| crystal | symmetry | system | theory | remark | result | expt. |
|---|---|---|---|---|---|---|
| indium(III) antimonide | Cmcm | - | optB88-vdW | - | near-Fermi-level density of states (DOS, window half-width ≈ 0.4 eV) 0.437 states/eV per atom; relative energy E_rel (reference: P4/mmm structure) -105.8 meV per atom | - |
| Bi5FeTi3O15 | Cm | - | PBE+U | - | net spin moment 0.2 Bohr magnetons per atom | - |
| SiSn | P63mc | - | DFT-LDA | - | relative energy E_rel (reference: Pmm2 structure) 6.04 meV per atom | - |
| GeSi2N4 | Pm | +1% uniaxial strain parallel to [100] | GFN1-xTB (tight binding) | - | volume 12 A^3/atom | - |
| Co2OS | P-4m2 | ↑↓↑↓ spin stacking of (110) planes | PBE+D2 | - | net spin moment 0.0 Bohr magnetons per atom | - |
| half-Heusler LiZnAs | F-43m | - | GGA-PBEsol | - | calculated minimum direct band gap 0.675 eV | band gap 1.51 eV |
| tungsten disulphide | - | two-dimensional (2D) nanosheet, isotropic in-plane strain of +2% | GGA-PBE | - | conduction band minimum below the vacuum level 4.2 eV | - |
| TiPtS4 | P2/m | - | PET-OMAD-S+D3(BJ) (machine-learned potential) | - | volume 17 A^3/atom | - |
| Mn2OSe | C2 | cell parameters taken from Cu2OSe | r2SCAN meta-GGA | - | near-Fermi-level density of states (DOS, window half-width ≈ 0.2 eV) 0.413 states/eV per atom; mean carrier speed at the Fermi energy 2.889 10⁵ m/s; spin polarisation near the Fermi level 76.72 %; max. atomic spin moment m_s 3.287 Bohr magnetons | - |
| Fe3SnGe | R3m | - | GGA-PBE | - | formation energy per atom 0.0 eV atom⁻¹ | - |
| InB5P6 | Amm2 | - | PBE+D3(BJ) | - | volume 17 A^3/atom | - |
| WMoTe4 | - | two-dimensional (2D) nanosheet | GGA-PBEsol | - | near-Fermi-level density of states (DOS, window half-width ≈ 0.2 eV) 0.192 states/eV per atom | - |
| ZnAl2SiO6 | P-3m1 | at 3 GPa | DFT-LDA | - | electron band mass 0.44 m_e | - |
| TaWCo6 | Fm-3m | - | r2SCAN meta-GGA | - | formation energy per atom 0.0 eV atom⁻¹ | - |
| MgTl2CrF7 | Ima2 | - | PBE+U | - | lattice constant a 10.75 Å; b lattice parameter 8.453 Å; unit-cell edge length c 7.700 Å | - |
| Si | Ia-3 | - | DFT-LDA | doubtful | Debye temperature Θ_D from the average sound velocity 607.0 K | Debye temperature 517 K (polycrystal, calorimetric, low-temperature heat capacity) |